{"compound": "ScInC3N6", "space_group": "R3c, #161", "method": "DFT (PBEsol)", "softest optical mode frequency at q = 0 (negative if unstable) [1/cm]": 63.72}
{"compound": "Mg2SnSiN4", "space_group": "I-4", "system": "+1.6% uniaxial strain along [001]", "method": "DFT (PBE)", "softest optical mode frequency at q = 0 (negative if unstable) [1/cm]": 221.2, "average ε∞": 5.314, "zero-frequency electronic refractive index (directional average)": 2.305, "signed birefringence (nε − nω)": 0.095}
{"compound": "Ti3Nb3Al2C4", "space_group": "P-3m1, #164", "method": "SevenNet-l3i5 (machine-learned potential)", "softest optical mode frequency at q = 0 (negative if unstable) [1/cm]": 48.24}
{"compound": "LaIrSi3", "space_group": "I4mm", "system": "-3% biaxial strain in the (001) plane, other dimensions held", "method": "r2SCAN meta-GGA", "softest optical mode frequency at q = 0 (negative if unstable) [1/cm]": 125.4}
{"compound": "AgSn2", "space_group": "Fm-3m, #225", "method": "revPBE", "softest optical mode frequency at q = 0 (negative if unstable) [1/cm]": 85.82}
{"compound": "t-elemental selenium", "system": "+3% biaxial strain in the (0001) plane", "method": "r2SCAN+D3(BJ)", "softest optical mode frequency at q = 0 (negative if unstable) [1/cm]": 97.43}
{"compound": "4H-copper", "space_group": "P6_3/mmc, #194", "method": "DFT (PBE)", "softest optical mode frequency at q = 0 (negative if unstable) [1/cm]": 72.41}
{"compound": "Sn7Si5", "space_group": "P3m1, #156", "method": "SevenNet-l3i5 (machine-learned potential)", "softest optical mode frequency at q = 0 (negative if unstable) [1/cm]": 18.62}
{"compound": "half-Heusler TiNiGe", "method": "DFT (PBE)", "softest optical mode frequency at q = 0 (negative if unstable) [1/cm]": 234.9}
{"compound": "wurtzite CdTe", "space_group": "P63mc", "method": "r2SCAN meta-GGA", "softest optical mode frequency at q = 0 (negative if unstable) [1/cm]": 28.44}
{"compound": "PbS2O5", "space_group": "P2_1/c, #14", "method": "MACE-MPA-0 (machine-learned potential)", "remark": "doubtful: it relaxed to a cell whose proportions differ from the given one's by over 8%", "softest optical mode frequency at q = 0 (negative if unstable) [1/cm]": 29.43}
{"compound": "CuAu-I Ga0.5Al0.5As", "method": "DFT (PBEsol)", "softest optical mode frequency at q = 0 (negative if unstable) [1/cm]": 83.25}
{"compound": "ordered InSe0.5S0.5", "space_group": "R3m, #160", "system": "-0.75% uniaxial strain along [0001]", "method": "PBE+D3(BJ)", "softest optical mode frequency at q = 0 (negative if unstable) [1/cm]": 41.73}
{"compound": "ordered PbS0.5Se0.5", "space_group": "R-3m, #166", "method": "DFT (PBEsol)", "softest optical mode frequency at q = 0 (negative if unstable) [1/cm]": 54.62}
{"compound": "vanadium(IV) selenide (VSe2)", "system": "freestanding sheet", "method": "CHGNet 0.3.0 (machine-learned potential)", "softest optical mode frequency at q = 0 (negative if unstable) [1/cm]": 61.38}
{"compound": "NaLaZr2O6", "space_group": "I-42m, #121", "method": "MACE-MPA-0+D3(BJ) (machine-learned potential)", "softest optical mode frequency at q = 0 (negative if unstable) [1/cm]": -133.5}
{"compound": "rock-salt indium mononitride", "space_group": "Fm-3m, #225", "system": "+1.6% uniaxial strain along [001], other dimensions held", "method": "DFT (PBE)", "softest optical mode frequency at q = 0 (negative if unstable) [1/cm]": 188.0}
{"compound": "Al4SbPAs2", "space_group": "Pm, #6", "method": "PET-MAD-S 1.6 (machine-learned potential)", "softest optical mode frequency at q = 0 (negative if unstable) [1/cm]": 59.14}
{"compound": "RhPd", "space_group": "P4/mmm, #123", "system": "-2.4% uniaxial strain along [110]", "method": "MACE-MPA-0 (machine-learned potential)", "softest optical mode frequency at q = 0 (negative if unstable) [1/cm]": 129.2}
{"compound": "Sr2RuSnO6", "space_group": "I4/m, #87", "method": "SevenNet-0 (machine-learned potential)", "softest optical mode frequency at q = 0 (negative if unstable) [1/cm]": -81.20}
{"compound": "Bi2InN3", "space_group": "I4/mmm", "method": "PET-OMAD-S (machine-learned potential)", "softest optical mode frequency at q = 0 (negative if unstable) [1/cm]": -192.6}
{"compound": "TaWCN", "space_group": "Pmm2", "method": "DFT (PBEsol)", "softest optical mode frequency at q = 0 (negative if unstable) [1/cm]": 172.0}
{"compound": "stannite Cu2CdSiTe4", "space_group": "I-42m, #121", "method": "DFT (PBEsol)", "softest optical mode frequency at q = 0 (negative if unstable) [1/cm]": 41.86}
{"compound": "yttrium monoaluminate (YAlO3)", "space_group": "R32, #155", "system": "-2% uniaxial strain along [0001]", "method": "DFT (PBEsol)", "softest optical mode frequency at q = 0 (negative if unstable) [1/cm]": 119.0, "average ε∞": 3.992, "zero-frequency electronic refractive index (directional average)": 1.998, "signed birefringence (nε − nω)": -0.091, "experiment": "unstrained YAlO3 (Pnma): refractive index 1.95, size of the birefringence 0.017 (single crystal, at 589 nm); unstrained YAlO3 (orthorhombic distorted perovskite (Pbnm), Pnma): electronic permittivity 3.7 (single crystal, along c, 300 K, spectroscopic ellipsometry)"}